Computed values

compound	space group	system	method	remark	maximum zone-center phonon frequency (no LO-TO splitting) [1/cm]	experiment
TiSiO4	F-43m	-	r²SCAN	without LO-TO splitting	1098	-
trigonal Cs2HfWCl6	P-3m1, no. 164	-	GGA-PBE	without LO-TO splitting	262	-
orthorhombic RuCo2PtAl4	Cmmm, no. 65	-	DFT-LDA	without LO-TO splitting	447	-
monoclinic ordered GeS0.5Se1.5	C2, no. 5	-	GGA-PBE	without LO-TO splitting	347	-
epsilon-Ti2N	-	uniaxially strained by +1.5% along [100]	GFN1-xTB (tight binding)	without LO-TO splitting	357	-
monoclinic CaMgCl4	C2/m, no. 12	uniaxial strain ∥ [010]: +2%, transverse dimensions constant	PBE+D3(BJ)	without LO-TO splitting	312	-
trigonal TiSiC2	P3m1, no. 156	-1% isotropic strain within the (0001) plane	PET-OMat-S (machine-learned potential)	without LO-TO splitting	737	-
B2 CoFe	-	(001) biaxial strain, ε∥ = -3.6%, ε⊥ = 0	PET-OMat-S (machine-learned potential)	without LO-TO splitting	278	-
monoclinic InNa7O4	P2/m, no. 10	-	MACE-MPA-0 (machine-learned potential)	doubtful: it relaxed to a cell whose proportions differ from the given one's by over 8%; without LO-TO splitting	438	-
fluorite-type NiSi2	-	pressurized to 8 GPa	GFN1-xTB (tight binding)	without LO-TO splitting	247	-
CuGa5Se8	F-43m	-	GGA-PBEsol	without LO-TO splitting	246	-
Zn2NBr	P3m1	-	PET-OMAD-S+D3(BJ) (machine-learned potential)	without LO-TO splitting	600	-
orthorhombic AuCd4	Ccce, no. 68	-	revPBE+D3(BJ)	without LO-TO splitting	161	-
rhombohedral ordered Si0.5Ge0.5	R-3m, no. 166	-0.5% isotropic strain within the (0001) plane	Tersoff (force field)	without LO-TO splitting	504	Si0.5Ge0.5 (diamond-type random alloy, Fd-3m): highest zone-centre phonon 490 cm⁻¹ (film, 300 K, Raman scattering)
rhombohedral ordered Sc0.5In0.5N	R-3m, no. 166	-1.2% isotropic strain within the (0001) plane	PET-OMAD-S (machine-learned potential)	without LO-TO splitting	583	-
rhombohedral NaLuS2	R-3m, no. 166	+2.4% shear, axes [1-100] and [11-20]	PBEsol+D3	without LO-TO splitting	293	-